First-principles data

## TiRh [Cmcm], constrained to the VRh lattice
HSEsol results
calculated E_gap: 0.00 eV
measured: unstrained TiRh (phase not stated): band gap = 0 eV (a metal, no gap)

## ZrTi2Ni3Si3 [P3m1], +3% biaxial strain in the (0001) plane
LC-ωPBE results
calculated smallest direct gap: 5.658 eV

## ramsdellite TiO2 [Pnma], 5 GPa
rigid-ion Morse (force field) results
cell volume per atom: 11.0 A^3/atom
measured: TiO2 (Pnma) at ambient pressure: volume = 11.43 Å³/atom (diffraction)

## CsRbNaIrCl6 [F-43m]
vdW-DF3-opt2 results
remark: doubtful
highest phonon frequency at q = 0 for the cell used in the calculation: 335.4 cm-1

## BeZnPb2As4 [I-42m]
MS0 results
remark: doubtful: it includes the strain energy of another functional's geometry
formation energy: -0.07 eV/atom

## Ag2InGaGeO6 [C2]
B3LYP results
bulk modulus B: 105 GPa

## LaPdGe2Si [I4mm], biaxial ε∥ = -1%, (100) plane
DFT-HSE06 results
DOS within ~0.2 eV of EF: 0.216 states/eV per atom
energy difference ΔE with respect to the unstrained lattice: 2.264 meV per atom
avg. in-plane stress (+ = tension): -1.950 GPa

## Rb2NaP [P63/mmc], biaxial ε∥ = -0.75%, (0001) plane
DFT (LDA) results
energy difference ΔE with respect to the unstrained lattice: 0.452 meV per atom
avg. in-plane stress (+ = tension): -0.316 GPa